At the PBE level, SrCaMn2Bi4 [P4mm] (+2.4% axial strain along [100] at fixed cross-section) (remark: not the ground state) shows a spin polarisation near the Fermi level of -25.52 %, a largest spin moment on one atom of 3.813 μB, an energy relative to the unstrained cell of 3.386 meV/atom and a uniaxial stress, positive in tension of 1.635 GPa. At the MACE-MPA-0+D3(BJ) (machine-learned potential) level, ordered Sn0.5Si0.5O2 [Cmmm] (under 2 GPa) (remark: without LO-TO splitting) shows a highest zone-center phonon frequency of 847 cm-1. According to PBE, Cd2ZnSeTe2 [Imm2] (+2% biaxial strain in the (100) plane) has an energy relative to the unstrained cell of 5.582 meV/atom and a mean in-plane stress, positive in tension of 1.401 GPa. At the PBE level, alpha-quartz SiO2 [P3221] shows a calculated smallest direct gap of 6.009 eV. When SiO2 (P42/mnm) is measured, the optical gap is 8.75 eV (single crystal, 290 K, optical absorption threshold). According to r2SCAN, beta-Ag2Te (applied [010]–[100] shear of +3%) (remark: doubtful) has a density of states within about 0.4 eV of the Fermi level of 0.040 states/eV per atom. At the PBE+D3(BJ) level, HfTe2 [P-3m1] (remark: without LO-TO splitting) shows a highest zone-center phonon frequency of 187 cm-1. According to PBEsol, YSc2InN4 [I-4m2] ((001) plane strained biaxially by +1.5%) has an energy relative to the unstrained cell of 6.065 meV/atom and a mean in-plane stress, positive in tension of 5.067 GPa. According to PBEsol, In4PAsSb2 [R3m] (-1% biaxial strain in the (0001) plane) has a volume of 30 Å³/atom.